DFT results

When GaAlSb2 (space group P-4m2) is calculated with HSE06@PBE, the calculated band-gap energy is 1.0 eV.
We ran vdW-DF-cx on a sheet of 2H-WTe2 (space group P63/mmc) (1 layer) and found that its calculated band-gap energy is 1.0 eV. Measurements on WTe2 (1T', 6-layer polytype) find a band gap of 0.06 eV (quantum spin Hall monolayer on bilayer graphene/6H-SiC, ARPES).
When CdSb (001) (space group Pbca) (13.1 Å thick) is calculated with PBE, the calculated band-gap energy is 0.4 eV. Experimentally, bulk CdSb (Pbca) has a band gap of 0.45 eV (300 K, quoted from Ermanis and Miller).
We ran PBEsol on a two-dimensional structure of Bi<sub>2</sub>GaSbS<sub>6</sub> and found that its calculated band-gap energy is 0.9 eV.
We ran PBE on L10 PdPt (101) (space group P4/mmm) (9.0 Å thick) and found that its calculated band-gap energy is 0.0 eV.
When zircon-type LuPO4 (space group I41/amd) is calculated with HSE06@PBE, the calculated band-gap energy is 8.0 eV. As measured, it has a band gap of 8.3 eV.
When a two-dimensional structure of ordered W<sub>0.5</sub>Mo<sub>0.5</sub>Se<sub>2</sub> (space group C2/m) (2-layer slab) is calculated with r2SCAN+D3(BJ), the calculated band-gap energy is 1.3 eV. Measurements on W0.5Mo0.5Se2 (monolayer, P63/mmc) find an optical gap of 1.65 eV (monolayer, 12 K, photoluminescence).
When ScInGa<sub>2</sub>O<sub>6</sub> (space group Cm) is calculated with PBE, the calculated band-gap energy is 2.4 eV.